Within HSEsol, C15 GdIr₂ is found to have a V/N of 17.5 Å³ per atom. In the lab, GdIr2 (Fd-3m) shows a volume of 17.93 Å³/atom (diffraction).
BaN₆ (P2₁/m, no. 11) was studied in BLYP, where its V/N equals 17.6 Å³ per atom.
Within r2SCAN+D3, Pb (Fm-3m) is found to have a V/N of 30.5 Å³ per atom. Experimentally, Pb (Fm-3m) has a volume of 30.33 Å³/atom (diffraction).
Hg7InS6Cl5 (P-1) was studied in LAK, where its V/N equals 27.3 Å³ per atom. As measured, it has a volume of 25.02 Å³/atom (293 K, diffraction).
EuKPSe₄ (P2₁/m, no. 11) was studied in AM05, where its V/N equals 29.3 Å³ per atom. Experimentally, it has a volume of 29.30 Å³/atom (173 K, diffraction).
spinel Ga₂O₄Zn was studied in PBE0, where its V/N equals 10.3 Å³ per atom.
La₂S₅Zr (Pnma, no. 62) was studied in PBE+D3, where its V/N equals 21.3 Å³ per atom. In experiments on it, the volume is 21.71 Å³/atom (100 K, diffraction).
barite-type O₄PbS was studied in r²SCAN, where its V/N equals 13.3 Å³ per atom.